Simulation summary

Compound & Space group & System & Theory & Remark & Result & expt. \\
\hline
Zn$_2$HgMgO$_4$ & P3m1 & - & PET-OMAD-S (machine-learned potential) & - & lowest Γ-point phonon frequency excluding acoustic modes (imaginary reported as negative) 25.89 cm-1 & - \\
In$_2$LuLaO$_6$ & I$\bar{4}$2m & - & DFT-r2SCAN & - & hole eff. mass (directional harmonic avg.) 0.807 m_e & - \\
Sr3ZrTiRuO9 & P3m1 & -2.4% uniaxial strain along [0001], other dimensions held & DFT-PBEsol & doubtful: the average over energy may be far from the value at the Fermi level itself, and can even change the other way & electronic density of states near the Fermi level (within about 0.4 eV) 0.207 states/eV per atom; electron spin polarization in an energy window around E$_F$ -51.30 % & - \\
beta-Si3N4 & P63/m & +4.5% shear strain between [11-20] and [1-100] & GLLB-SC & - & electron effective mass m* 0.44 m_e & Si3N4 (amorphous): electron mass 0.5 m_e (film, approximate value) \\
In6P4SbAs & Cm & - & PET-OMAD-S+D3(BJ) (machine-learned potential) & - & enthalpy of formation -0.11 eV atom⁻¹ & - \\
InSc$_2$Y$_3$N$_6$ & P3m1 & - & DFT-PBE & - & unit-cell edge length a 3.372 angstrom; unit-cell edge length c 16.29 angstrom; crystal density 5.751 g/cc; average distance from each atom to its closest neighbor 2.362 angstrom & - \\
wurtzite BeSe & P63mc & - & DFT-PBEsol & - & theoretical min. direct gap 3.958 eV & BeSe (zincblende, F-43m): smallest direct gap 5.5 eV (direct gap at zone centre) \\
SnTiO$_4$ & Cmmm & - & DFT-PBEsol & - & crystal density 5.651 g/cc; average distance from each atom to its closest neighbor 1.980 angstrom; unit-cell edge length a 6.633 angstrom; unit-cell parameter b 6.653 angstrom; unit-cell edge length c 3.071 angstrom; mean distance d$_{avg}$ of the 6 nearest atoms from the Ti site 1.969 angstrom & - \\
ScY$_2$LaO$_6$ & P3m1 & - & DFT-PBE & doubtful & hole eff. mass (directional harmonic avg.) 1.488 m_e & - \\
boron nitride (BN) & Fmm2 & +4.5% (010) biaxial strain, out-of-plane dimension fixed & GFN1-xTB (tight binding) & - & theoretical min. direct gap 3.529 eV & BN (hexagonal layered, P63/mmc): smallest direct gap 6.36 eV (film, 300 K, photocurrent excitation spectroscopy) \\
GaInAs$_2$ & Fdd2 & - & DFT-HSE06 & - & theoretical band gap 0.81 eV & Ga0.5In0.5As (alloy, F-43m): band gap 0.72 eV (polycrystal, 300 K, direct, n = 5e16 to 2.5e18 cm-3, photoconductivity) \\
Pb$_3$Sb & Pm & - & DFT-PBEsol & - & mean Fermi velocity ⟨v$_F$⟩ 8.632 10⁵ m/s & - \\
PdCo$_2$ & I4/mcm & - & EAM (force field) & - & volume 13.6 Å3/atom & - \\
NbWMo2Ge8 & Pmmm & -1% uniaxial strain along [100] & DFT (LDA) & - & electronic density of states near the Fermi level (within about 0.4 eV) 0.297 states/eV per atom & - \\
Pb$_3$Si & P3m1 & - & DFT-r2SCAN & - & enthalpy of formation 0.39 eV atom⁻¹ & - \\
Ag3VO4 & C2/c & +3% biaxial strain in the (001) plane, other dimensions held & DFT-r2SCAN & - & average distance from each atom to its closest neighbor 1.910 angstrom; minimum distance from O to its nearest neighbors 1.717 angstrom; longest O–X distance (X = first-shell neighbor) 1.757 angstrom & - \\
TiHf$_3$N$_4$ & Pm$\bar{3}$m & +2.4% [111] uniaxial strain, lateral dimensions fixed & CHGNet 0.3.0 (machine-learned potential) & - & strain energy per atom 5.965 meV/atom; stress along the uniaxial loading direction (positive for tension) 7.008 GPa & - \\
In3GaN4 & Cm & +2.4% biaxial strain in the (100) plane & SevenNet-l3i5+D3(BJ) (machine-learned potential) & - & strain energy per atom 13.24 meV/atom; avg. in-plane stress (+ = tension) 5.811 GPa & - \\
Zn$_3$MgO$_4$ & P$\bar{4}$m2 & under uniaxial strain of +3% in the [110] direction & r2SCAN+rVV10 & - & strain energy per atom 2.050 meV/atom; stress along the uniaxial loading direction (positive for tension) 2.003 GPa & - \\
MoW$_3$Se$_5$Te$_3$ & P3m1 & ε$_{biax}$ = -1% in the (0001) plane & rev-vdW-DF2 & - & volume 22.1 Å3/atom & - \\
HfMoSe4 & P-6m2 & at 6 GPa & vdW-DF & - & volume 22.2 Å3/atom & - \\
10H-zinc monosulfide & P6$_3$mc & ε$_{biax}$ = -1.6% in the (10$\bar{1}$0) plane & Stillinger-Weber (force field) & - & strain energy per atom 3.477 meV/atom; avg. in-plane stress (+ = tension) -1.904 GPa & - \\
Sn$_2$Cd$_2$Se$_3$S & I4/mmm & under an applied pressure of 1 GPa & DFT-r2SCAN & - & electronic density of states near the Fermi level (within about 0.2 eV) 0.159 states/eV per atom & - \\
Al$_4$PAs$_2$Sb & P3m1 & - & MACE-MPA-0+D3(BJ) (machine-learned potential) & - & bulk modulus K 84 GPa & - \\
rutile niobium(IV) oxide & - & under an applied pressure of 6 GPa & DFT-PBEsol & - & volume 11.4 Å3/atom & NbO2 (I41/a) at ambient pressure: volume 11.72 Å³/atom (diffraction) \\
PbMg$_7$Se$_6$Te$_2$ & Amm2 & under uniaxial strain of +1.2% in the [001] direction & DFT-PBEsol & - & unit-cell edge length a 4.311 angstrom; unit-cell parameter b 17.36 angstrom; unit-cell edge length c 12.52 angstrom; crystal density 3.921 g/cc; average distance from each atom to its closest neighbor 2.618 angstrom; minimum distance from Se to its nearest neighbors 2.550 angstrom & - \\
InBPBi & Pmm2 & - & revTPSS & doubtful: it includes the strain energy of another functional's geometry & enthalpy of formation 0.27 eV atom⁻¹ & - \\
RuCo2NiSi8 & Cmmm & at 10 GPa & DFT-r2SCAN & - & electronic density of states near the Fermi level (within about 0.4 eV) 0.285 states/eV per atom & - \\
CdZnTe2 & P3m1 & - & DFT-PBE & - & volume 33.3 Å3/atom & - \\
hexagonal barium dibromide & P$\bar{6}$2m & - & DFT-PBEsol & - & bulk modulus K 32 GPa & BaBr2 (Pnma): bulk modulus 38.6 GPa \\
carborundum (SiC) & P3m1 & under uniaxial strain of +1% in the [0001] direction & PET-OMat-S (machine-learned potential) & - & strain energy per atom 1.634 meV/atom; stress along the uniaxial loading direction (positive for tension) 5.031 GPa & - \\
CrTiCN & P4/mmm & -2% uniaxial strain along [100] & PW91 & not the ground state & electronic density of states near the Fermi level (within about 0.2 eV) 0.602 states/eV per atom; mean Fermi velocity ⟨v$_F$⟩ 3.331 10⁵ m/s; electron spin polarization in an energy window around E$_F$ 46.20 %; largest local magnetic moment (spin contribution) 1.791 Bohr magnetons & - \\